At the HSE06 level, Zn2Si2SbAs3 [C2, No. 5] shows a theoretical minimum direct band gap of 1.38 eV.
According to HSE06, Ba8SrAu4ReO16 [Pm, No. 6] has a theoretical minimum direct band gap of 2.28 eV.
At the HSEsol level, chalcopyrite BeSiAs2 [I-42d, No. 122] shows a theoretical minimum direct band gap of 1.55 eV, a bandgap calculated with spin–orbit coupling (SOC) of 1.44 eV, a density of 4.19 g/cm3 and a formation energy with respect to competing phases of -118 meV atom⁻¹.
At the HSE06 level, NaBaBO3 [C2/m, No. 12] shows a theoretical minimum direct band gap of 5.53 eV.
According to HSE06, the potassium thorium oxide K4ThO4 [P-42_1c, No. 114] has a theoretical minimum direct band gap of 3.74 eV and a bandgap calculated with spin–orbit coupling (SOC) of 3.57 eV.
According to HSE06, tetragonal PrVO4 [I4_1/amd, No. 141] (remark: 4f levels left out) has a theoretical minimum direct band gap of 4.53 eV. Experimentally, it has a band gap of 3.06 eV (optical absorption).
At the r²SCAN+rVV10 level, Na2Ga4O7 [P-31m] shows a theoretical minimum direct band gap of 3.35 eV.
According to HSE06, Li6Er(BO3)3 [P21/c] (remark: 4f levels left out) has a theoretical minimum direct band gap of 6.61 eV.
At the HSE06 level, the silver gallium aluminum selenide Ag2GaAlSe4 [I-4, No. 82] shows a theoretical minimum direct band gap of 1.88 eV and a bandgap calculated with spin–orbit coupling (SOC) of 1.83 eV.
At the HSE06 level, the copper cadmium aluminum selenide CuCd2AlSe4 [I-42m, No. 121] shows a theoretical minimum direct band gap of 1.81 eV.
At the HSE06 level, columbite-type MgV2O6 shows a theoretical minimum direct band gap of 3.78 eV, a density of 4.09 g/cm3 and a formation energy with respect to competing phases of 76 meV atom⁻¹.
According to HSE06, LiTaTeO6 [P-42_1m, No. 113] has a theoretical minimum direct band gap of 3.70 eV.
According to HSE06, BaAgP [P63/mmc] has a theoretical minimum direct band gap of 1.10 eV and a bandgap calculated with spin–orbit coupling (SOC) of 0.73 eV.
According to HSE06, In3GaP4 [P-43m] has a theoretical minimum direct band gap of 1.58 eV and a bandgap calculated with spin–orbit coupling (SOC) of 1.55 eV. When In0.75Ga0.25P (P63mc) is measured, the band gap is 1.6 eV (nanostructure, 10 K, photoluminescence assigned to band-to-band emission).
According to HSE06, CaAs2O6 [P-31m] has a theoretical minimum direct band gap of 5.97 eV and a bandgap calculated with spin–orbit coupling (SOC) of 5.67 eV.
According to HSE06, the barium lanthanum oxide BaLa2O4 [Fd-3m, No. 227] has a theoretical minimum direct band gap of 4.86 eV, a density of 5.56 g/cm3 and a formation energy with respect to competing phases of -2 meV atom⁻¹.
According to HSE06, the strontium beryllium phosphide SrBe2P2 [I4/mmm, No. 139] has a theoretical minimum direct band gap of 1.49 eV, a bandgap calculated with spin–orbit coupling (SOC) of 1.28 eV, a density of 3.33 g/cm3 and a formation energy with respect to competing phases of -118 meV atom⁻¹.
At the HSE06 level, MgZn4Se5 [P3m1] shows a theoretical minimum direct band gap of 2.52 eV.
At the r2SCAN level, KBiW2O8 [C2/c] shows a theoretical minimum direct band gap of 3.19 eV.
At the r²SCAN+rVV10 level, BiGaS3 [Ama2] shows a theoretical minimum direct band gap of 2.04 eV.
According to HSE06, Sn3GeO5 [P2_1, No. 4] has a theoretical minimum direct band gap of 2.67 eV, a bandgap calculated with spin–orbit coupling (SOC) of 2.36 eV, a density of 5.57 g/cm3 and a formation energy with respect to competing phases of 85 meV atom⁻¹.
According to HSE06, the magnesium gallium aluminum selenide MgGaAlSe4 [I-4, No. 82] has a theoretical minimum direct band gap of 3.19 eV, a density of 4.04 g/cm3 and a formation energy with respect to competing phases of 0 meV atom⁻¹.
At the HSE06 level, the mercury cadmium zinc sulfide Hg2CdZnS4 [I-42m, No. 121] shows a theoretical minimum direct band gap of 1.40 eV.
At the HSE06 level, the calcium gallium niobium oxide Ca4GaNbO8 [P2_1/c, No. 14] shows a theoretical minimum direct band gap of 4.97 eV.
At the r2SCAN level, Zr2N2Se [P6_3/mmc, No. 194] shows a theoretical minimum direct band gap of 1.87 eV.
According to HSE06, GeSe2 [Fdd2, No. 43] has a theoretical minimum direct band gap of 2.53 eV and a bandgap calculated with spin–orbit coupling (SOC) of 2.43 eV. Experimentally, GeSe2 (P21/c) has a band gap of 2.5 eV (crystalline). Experimentally, GeSe2 (amorphous) has an optical gap of 2.18 eV (298 K, Tauc gap).
At the HSE06 level, BiCd2SbO6 [R3, No. 146] shows a theoretical minimum direct band gap of 3.60 eV and a bandgap calculated with spin–orbit coupling (SOC) of 3.04 eV.
At the HSE06 level, KLuGe2O6 [C2/c, No. 15] shows a theoretical minimum direct band gap of 5.37 eV and a bandgap calculated with spin–orbit coupling (SOC) of 5.36 eV.
At the r²SCAN+U+rVV10 level, Mg7Sb10O18Br8 [P-1, No. 2] shows a theoretical minimum direct band gap of 3.13 eV.
At the HSE06 level, Cs2SiSe4 [C2/m] shows a theoretical minimum direct band gap of 2.90 eV.
According to HSE06, ordered Sr0.8Ca0.2Cl2 [Immm, No. 71] has a theoretical minimum direct band gap of 6.57 eV, a bandgap calculated with spin–orbit coupling (SOC) of 6.52 eV, a density of 2.95 g/cm3 and a formation energy with respect to competing phases of 14 meV atom⁻¹.
According to HSE06, Sr2BiH [P4/nmm] has a theoretical minimum direct band gap of 1.68 eV and a bandgap calculated with spin–orbit coupling (SOC) of 0.77 eV.